With PET-OMat-S (machine-learned potential), we obtain for InGa2P3 (space group I-4m2) (remark: without LO-TO splitting) a highest zone-center phonon frequency of 346 cm⁻¹.
With r²SCAN, we obtain for tetragonal SnHf$_2$ (space group I4/mmm, no. 139) an elastic constant C13 of 80.83 GPa, an elastic constant C33 of 196.1 GPa, an elastic constant C44 of 93.69 GPa and a Poisson's ratio (Hill average) of 0.311.
With r²SCAN, we obtain for rhombohedral Ca$_8$BaP$_6$ (space group R-3, no. 148) a hole mass (harmonic mean over directions) of 0.768 m_e, a shear modulus (Hill average) of 22.73 GPa, a Young's modulus (Hill average) of 58.00 GPa, an elastic constant C11 of 80.18 GPa, an elastic constant C12 of 37.60 GPa and an elastic constant C13 of 30.55 GPa.
Calculations on monoclinic BiNi$_2$In$_4$Ag$_2$Sb$_3$ (space group C2, no. 5) with r²SCAN (remark: doubtful: the cells may differ in a second way, such as a distortion that only some of them made, so their differences needn't come from the stated change) yield a highest zone-centre vibration of the computed cell of 164.4 cm⁻¹.
With vdW-DF-cx, we obtain for tetragonal Sn$_3$NiBa (space group I4mm, no. 107) (+2% biaxial strain parallel to (001)) a calculated band gap of 0.0 eV.
With PET-OMat-S (machine-learned potential), we obtain for tetragonal AuZr$_2$As$_4$ (space group P-4m2, no. 115) a lowest optical phonon at the zone centre (negative if imaginary) of 47.81 cm⁻¹.
With PBEsol, we obtain for AlB2-type TaB$_2$ a density of states within about 0.2 eV of the Fermi level of 0.339 states/eV per atom and a mean Fermi velocity of 8.767 10⁵ m/s.
With rev-vdW-DF2, we obtain for hexagonal MoTe$_2$ (+0.75% [1-100] uniaxial strain) a calculated band gap of 0.6 eV. In the lab, unstrained MoTe2 (2H, P63/mmc) shows a band gap of 1.0 eV (indirect, bulk).
Calculations on orthorhombic NiPtMn$_4$ (space group Cmmm, no. 65) with MVS yield a net magnetic moment of 2.2 μB per atom.
With r²SCAN, we obtain for monoclinic HgCdMg$_2$Se$_4$ (space group Pm, no. 6) a lowest optical phonon at the zone centre (negative if imaginary) of 19.81 cm⁻¹.
Calculations on orthorhombic AlCuHf (space group Immm, no. 71) with r²SCAN yield a density of 9.132 g/cm³, a mean distance to the nearest neighbour of 2.584 Å, a lattice constant a of 4.214 Å, a lattice constant b of 6.170 Å, a lattice constant c of 7.527 Å and a mean distance from the Al site to its 11 nearest neighbours of 2.833 Å.
Calculations on monoclinic ordered SnS$_{0.4}$Te$_{0.6}$ (space group Cm, no. 8) with PBEsol yield a shear modulus (Hill average) of 27.90 GPa, a Young's modulus (Hill average) of 69.65 GPa, a Poisson's ratio (Hill average) of 0.248, a longitudinal speed of sound in a polycrystal of 3.663 km/s, a transverse speed of sound in a polycrystal of 2.120 km/s and an elastic Debye temperature of 231.2 K.
With r²SCAN, we obtain for rhombohedral Pb$_3$Mg$_2$S$_3$Se$_2$ (space group R-3m, no. 166) a volume of 24 Å³ per atom.
With HSE06, we obtain for monoclinic Cd$_3$PbSeS$_3$ (space group Cm, no. 8) a calculated band gap of 2.3 eV.
With PBEsol+DMFT, we obtain for hexagonal Nb$_2$CSi (space group P6$_3$/mmc, no. 194) a largest lasting moment of a d shell in the paramagnet of 0.047 μB, a largest instantaneous moment of a d shell of 1.687 μB and a mass enhancement of the quasiparticles of 1.057.
With HISS, we obtain for B1 InAs (-1% biaxial strain parallel to (001)) a volume of 22 Å³ per atom. When unstrained InAs (F-43m) is measured, the volume is 27.79 Å³/atom (diffraction).
Calculations on monoclinic ThCdK$_2$S$_4$ (space group P2/m, no. 10) with PBEsol yield a static dielectric constant of 15.
With PBEsol+D3(BJ), we obtain for tetragonal Au$_4$Rb$_6$BrCl (space group I4/mmm, no. 139) a volume of 30 Å³ per atom.
With HSE06, we obtain for orthorhombic GaPtLa$_2$ (space group Amm2, no. 38) a calculated band gap of 0.0 eV.
With AM05, we obtain for tetragonal Li$_2$RbCsTe$_2$ (space group P4mm, no. 99) a volume of 34 Å³ per atom.
Calculations on cubic RuV$_2$Ti (space group F-43m, no. 216) (P = 3 GPa) with PBEsol yield a lowest optical phonon at the zone centre (negative if imaginary) of 227.4 cm⁻¹.
With r2SCAN+D3(BJ)-ATM, we obtain for Bi2Si2O7 (space group C2/m) a mean electron effective mass of 0.70 electron masses.
Calculations on Ca4SbCl5 (space group Immm) with PBEsol yield a hole mass (harmonic mean over directions) of 0.473 m_e, a shear modulus (Hill average) of 12.58 GPa, a Young's modulus (Hill average) of 33.41 GPa, a Poisson's ratio (Hill average) of 0.328 and a longitudinal speed of sound in a polycrystal of 4.182 km/s.
Calculations on Cd3Hg2Se5 (space group R3m) (+1% biaxial strain in the (10-10) plane) with PBEsol+D3(BJ) yield an energy relative to the unstrained cell of 1.121 meV/atom and a mean in-plane stress, positive in tension of 0.613 GPa.